Compound	Space group	Case	Theory	Volume [Å³ per atom]	lab value
platinum monoboride	P3̄m1, trigonal	-	r2SCAN	11.6	PtB (P63/mmc): volume 9.91 Å³/atom (diffraction)
Cu3GaTe2I2	P-4m2	-	r2SCAN	27.4	-
Rh₂Si	P6̄2m, hexagonal	-	r2SCAN	13.5	-
ordered Mg₀.₂₅Zn₀.₇₅Te	I4̄2m, tetragonal	-	r2SCAN+rVV10	29.5	-
SrPdO3	Pnma	-	r2SCAN+rVV10	12.2	-
Sc₄AsTe₃	Cmmm, orthorhombic	-	r2SCAN	24.3	-
AlCP2N3	P21/m	-	r2SCAN	10.5	-
MnAlAsSe	Pmm2, orthorhombic	-	r2SCAN	23.8	-
Sr₂Te₅Cl₂	Cmcm, orthorhombic	-	rev-vdW-DF2	30.7	-
Fe₅CoNi₄	P4/m, tetragonal	-	r2SCAN	11.2	-
TaPtAl	Pnma, orthorhombic	no spin	HSE06	15.7	-
CdAl₂Te₄	R3̄m, rhombohedral	-	HSE06+D3	30.0	-
Pa₂Te	P4/nmm, tetragonal	-	r2SCAN+D4	25.9	-
ScNb₃O₆	P6₃22, hexagonal	-	r2SCAN	12.1	-
ordered NbSe₀.₂₅S₀.₇₅	P6̄m2, hexagonal	-	r2SCAN	16.2	-
ordered K₀.₅Na₂.₅VOS₃	Pna2₁, orthorhombic	-	PBEsol	21.9	-